DFT results

When Y3Au2 in P4/mbm is calculated with DFT (r2SCAN), the mass per unit volume is 8.66 g/cm^3, the formation energy with respect to competing phases is 47 meV atom⁻¹, the cohesive energy (E_coh) is 4.60 eV/atom and the total density of states (TDOS) at E_F is 1.30 per eV per atom.
When Ca4Rh6InP6 in Im-3m is calculated with DFT-PBEsol, the calculated VBM–CBM gap is 0.0 eV.
We ran r²SCAN+rVV10 on CrMoO6 in C2 and found that its calculated direct band gap is 1.88 eV.
We ran r²SCAN+rVV10 on Ca3Mg in Pm-3m and found that its volume per atom is 36 Å^3/atom.
When CrSiAs in C2/m is calculated with DFT (r2SCAN) (remark: the magnetic order is undecided), the net magnetic moment μ is 0.2 μB per atom.
We ran DFT (r2SCAN) on NaZnP in P4/nmm (remark: without LO-TO splitting) and found that its top zone-centre optical mode is 300 cm^-1.
When CoAlO3 in R-3 is calculated with DFT (r2SCAN), the mass per unit volume is 5.22 g/cm^3, the formation energy with respect to competing phases is 49 meV atom⁻¹ and the cohesive energy (E_coh) is 5.64 eV/atom.
We ran r²SCAN+D4 on β-copper(I) tetraiodomercurate(II) in I-42m and found that its mass per unit volume is 6.08 g/cm^3 and its formation energy with respect to competing phases is 6 meV atom⁻¹. Experimentally, it has a density of 6.116 g/cm³ (tetragonal (red)).
When LiAgSr2O4 in P4/mmm is calculated with r²SCAN with independent particles and r²SCAN's gap, the independent-particle electronic dielectric constant is 5.30 and the spread in the absorption edge across light polarizations is 2.16 eV.
When HgI4 in P-4m2 is calculated with r²SCAN+rVV10, the net magnetic moment μ is 0.0 μB per atom.
When LuScAl2 in Fm-3m is calculated with DFT (r2SCAN), the volume per atom is 20 Å^3/atom.
We ran r²SCAN+rVV10 on BaSrZnN2 in P4/mmm and found that its net magnetic moment μ is 0.0 μB per atom.
We ran DFT (r2SCAN) on hexagonal sodium bismuthide in P63/mmc and found that its volume per atom is 31 Å^3/atom.
We ran r²SCAN+rVV10 on Sc2RuRh5C in I4mm and found that its calculated VBM–CBM gap is 0.0 eV.
When Zn2GeS4 in I-4 is calculated with hybrid DFT (HSE06), the volume per atom is 21 Å^3/atom.
We ran DFT (r2SCAN) on Li2IrAs in F-43m and found that its mass per unit volume is 9.00 g/cm^3, its formation energy with respect to competing phases is 175 meV atom⁻¹, its cohesive energy (E_coh) is 3.74 eV/atom and its total density of states (TDOS) at E_F is 0.49 per eV per atom.
We ran DFT (r2SCAN) on β-potassium carbonate and found that its net magnetic moment μ is 0.0 μB per atom.
When zircon-type scandium arsenate in I41/amd is calculated with DFT (r2SCAN), the volume per atom is 12 Å^3/atom.
When titanium dioxide in Pnma is calculated with DFT (r2SCAN), the calculated direct band gap is 3.77 eV. When TiO2 (anatase, I41/amd) is measured, the smallest direct gap is 3.5 eV.
We ran DFT (r2SCAN) on triclinic strontium pyrovanadate and found that its mass per unit volume is 4.04 g/cm^3, its formation energy with respect to competing phases is -33 meV atom⁻¹ and its cohesive energy (E_coh) is 6.02 eV/atom.
When SmIr3B2 in P6/mmm is calculated with DFT (r2SCAN), the mass per unit volume is 15.28 g/cm^3, the formation energy with respect to competing phases is 20 meV atom⁻¹ and the total density of states (TDOS) at E_F is 0.30 per eV per atom.
When Na2BeVF6 in Fm-3m is calculated with r²SCAN+U, the calculated direct band gap is 2.59 eV.
We ran DFT (r2SCAN) on PtAlSi in F-43m and found that its mass per unit volume is 8.52 g/cm^3, its formation energy with respect to competing phases is -30 meV atom⁻¹, its cohesive energy (E_coh) is 5.44 eV/atom and its total density of states (TDOS) at E_F is 0.30 per eV per atom.
When NaFeSe2 in C2/c is calculated with r²SCAN+rVV10, the maximum local magnetic moment is 3.35 μ_B and the μ_0M is 0.00 T.
We ran r²SCAN+rVV10 on HgZn(CN)2I in Cm and found that its calculated direct band gap is 3.06 eV.
We ran DFT (r2SCAN) on Tl3ReO5 in I4mm and found that its ΔE_f is -1.3 eV/atom.
When hafnium oxysulfide in P213 is calculated with r²SCAN+rVV10, the calculated direct band gap is 3.98 eV.
We ran r²SCAN+U on KNiO2 in I-42d and found that its net magnetic moment μ is 0.0 μB per atom.
We ran DFT (r2SCAN) on Sc2In in P63/mmc and found that its ΔE_f is -0.5 eV/atom.
We ran DFT (r2SCAN) on D1a WNi4 and found that its volume per atom is 11 Å^3/atom. In experiments on WNi4 (I4/m), the volume is 11.67 Å³/atom (diffraction).
We ran DFT-PBEsol on NdRu2Rh2B4 in P-4 and found that its mass per unit volume is 8.91 g/cm^3 and its total density of states (TDOS) at E_F is 0.56 per eV per atom.
We ran r²SCAN+rVV10 on SrSbSeF in P4/nmm and found that its net magnetic moment μ is 0.0 μB per atom.